Calculated properties

r2SCAN gives Li3Rh2H6 [I4/mmm] a calculated band gap of 0.00 eV.
HSE06 predicts that mercuric iodate (Hg(IO3)2) [P3] has a calculated band gap of 4.21 eV.
HSE06 gives ThCuSbO [P4/nmm] a calculated band gap of 0.00 eV.
r2SCAN gives CsK2CuSi4 [Ama2] a calculated band gap of 1.63 eV.
r2SCAN+rVV10 predicts that RbSnBr3 [Pnma] has a calculated band gap of 1.22 eV.
HSE06+D3 gives AgHg2Te2I [Cm] a calculated band gap of 0.66 eV.
HSE06 gives spinel ZnCr2Se4 a calculated band gap of 1.14 eV. When it is measured, the optical gap is 1.3 eV (spinel, 298 K).
HSE06 predicts that RbNa2Bi [P63/mmc] has a calculated band gap of 0.00 eV.
HSE06+D3 predicts that Ca2AsBr [R-3m] has a calculated band gap of 2.03 eV.
r2SCAN gives SrNb3O6 [P-62m] a calculated band gap of 0.00 eV.
r2SCAN predicts that Li2MgSiS4 [I-4] has a calculated band gap of 3.89 eV.
r2SCAN predicts that LiGa3 [P63/mmc] has a calculated band gap of 0.00 eV.
r2SCAN+rVV10 predicts that CsSiBr3 [R-3m] has a calculated band gap of 3.03 eV.
r2SCAN gives NaBa3S3Br [R3m] a calculated band gap of 2.43 eV.
HSE06 gives beryllium tungstate (BeWO4) [I41/amd] a calculated band gap of 3.61 eV.
HSE06 gives barium gallate (BaGa2O4) [Ama2] a calculated band gap of 4.81 eV.
DD-r2SCANH with spin-orbit coupling gives RbTlO [C2/m] a calculated band gap of 2.70 eV.
r2SCAN gives LiGdIrH6 [F-43m] a calculated band gap of 0.00 eV.
HSE06 gives Li2TiCl6 [C2/m] a calculated band gap of 3.40 eV.
r2SCAN predicts that LaIrP [I41md] has a calculated band gap of 0.00 eV. Experimentally, it has a band gap of 0 eV (a metal, no gap).
HSE06 gives K4NaAlS4 [I222] a calculated band gap of 3.72 eV.
r2SCAN predicts that CsIn3O5 [P2/m] has a calculated band gap of 1.36 eV.
r2SCAN+D4 gives YCuOS [Cmme] a calculated band gap of 1.38 eV.
HSE06 predicts that Sc2SeS2 [Immm] has a calculated band gap of 2.12 eV.
HSE06 predicts that MgZnGeTe3 [P3m1] has a calculated band gap of 1.75 eV.
PBE0 gives Cs2ZrSeCl4 [P4mm] a calculated band gap of 4.02 eV.
HSE06 gives Hg2As3Cl [C2/c] a calculated band gap of 1.54 eV.
r2SCAN+rVV10 predicts that Sr3Sc2O5Cl2 [I4/mmm] has a calculated band gap of 4.62 eV.
HSE06+D3 predicts that GaSeBr [Pmn21] has a calculated band gap of 3.32 eV.
HSE06 predicts that Sb5O7I [P-62c] has a calculated band gap of 3.47 eV. In the lab, Sb5O7I (2MC, P21/c) shows an optical gap of 3.3 eV (single crystal, 298 K, optical absorption edge).
HSE06 gives orthorhombic zinc germanium nitride [Pna21] a calculated band gap of 3.30 eV. When it is measured, the band gap is 3.4 eV (beta-NaFeO2-type orthorhombic, powder, UV-vis diffuse reflectance).
HSE06 predicts that Li2TlBO3 [Pmmn] has a calculated band gap of 3.50 eV.